Calculated properties

Crystal, Symmetry, Case, Functional, Remark, Highest Γ-point phonon frequency [1/cm], experimental value
Sr2HfPbO6, C2/m, -, MACE-MPA-0 (machine-learned potential), without LO-TO splitting, 708, -
Sc4N3F3, C2, -, SevenNet-0 (machine-learned potential), without LO-TO splitting, 641, -
In2PAs, P-4m2, -2% biaxial strain parallel to (100), GFN1-xTB (tight binding), without LO-TO splitting, 342, -
SnSi4Ge5, I-4m2, -2.4% biaxial strain in the (001) plane, PET-OMat-S (machine-learned potential), without LO-TO splitting, 401, -
Na2AgBi3S6, C2/m, -, PBE, without LO-TO splitting, 254, -
Ga2AlP3, I-4m2, at 2 GPa, PBE, without LO-TO splitting, 446, -
CaYb, Pmmn, -, PBEsol, without LO-TO splitting, 172, -
Rb2AuGaH6, Fm-3m, -, PET-MAD-S 1.6 (machine-learned potential), without LO-TO splitting, 961, -
CSi3, P-4m2, -, GFN1-xTB (tight binding), without LO-TO splitting, 524, -
Na3In3P2, Pmmm, -, MACE-MPA-0 (machine-learned potential), without LO-TO splitting, 347, -
CdHgS2, P3m1, -0.75% biaxial strain in the (0001) plane, LDA, without LO-TO splitting, 314, -
CaMg2Sb2, P-3m1, "ε_[11-20] = +1%, uniaxial", PBE, without LO-TO splitting, 239, -
BaWP2O8, C2/m, -, MACE-MPA-0 (machine-learned potential), without LO-TO splitting, 1102, -
CsCuZrN2, P-4m2, -, PET-MAD-S 1.6 (machine-learned potential), without LO-TO splitting, 532, -
WMoS4, -, "2D slab, both in-plane lattice constants changed by +1%", PBE, without LO-TO splitting, 442, -
cubic perovskite potassium tantalate, -, +1.6% biaxial strain parallel to (111), PBE, without LO-TO splitting, 492, "unstrained KTaO3 (cubic perovskite, Pm-3m): highest zone-centre phonon 838 cm⁻¹ (295 K, infrared reflectance)"
In2GaP3, C2221, -, MACE-MPA-0 (machine-learned potential), without LO-TO splitting, 336, -
Hf2Si2SeS, P4mm, -, rev-vdW-DF2, without LO-TO splitting, 339, -
ScBiFe2O6, R3, -, SevenNet-l3i5 (machine-learned potential), without LO-TO splitting, 624, -
GeC, P3m1, "-4.5% biaxial strain in the (0001) plane, other dimensions held", r²SCAN, without LO-TO splitting, 847, -
CaZnO2, R-3m, -, rigid-ion Morse (force field), without LO-TO splitting, 636, -
Li2Sn2C3, R3m, -, SevenNet-l3i5 (machine-learned potential), without LO-TO splitting, 619, -
SnC (tin carbide), P3m1, -, PET-OMat-S (machine-learned potential), without LO-TO splitting, 811, -
LiC, Immm, -2% biaxial strain parallel to (001), PBE, without LO-TO splitting, 1898, "unstrained LiC (Immm): highest zone-centre phonon 1872 cm⁻¹ (powder, Raman at room temperature)"
ZrTiS2Se2, P3m1, -1.5% biaxial strain parallel to (0001), PBE+D3(BJ), without LO-TO splitting, 354, -
Sr2SnZrO6, I4/m, -, rigid-ion Morse (force field), without LO-TO splitting, 903, -
NiMo, P-6m2, -, r2SCAN+rVV10, without LO-TO splitting, 264, -
CdTe (cadmium telluride), -, "ε_[001] = +3.6%, uniaxial", Stillinger-Weber (force field), without LO-TO splitting, 168, unstrained CdTe (F-43m): highest zone-centre phonon 141 cm⁻¹ (Raman scattering)
rock-salt TiC, Fm-3m, -, r²SCAN, doubtful; without LO-TO splitting, 514, -
B3 zinc oxide, -, -, Tersoff (force field), without LO-TO splitting, 661, "ZnO (P63mc): highest zone-centre phonon 551.7 cm⁻¹ (single crystal, 10 K, inelastic neutron scattering)"
MgGeN2 (magnesium germanium nitride), P3m1, "ε_[0001] = +1.5%, uniaxial", PBEsol, without LO-TO splitting, 810, -
cubic zirconium nitride, -, "ε_[110] = -2.4%, uniaxial", optB88-vdW, without LO-TO splitting, 501, -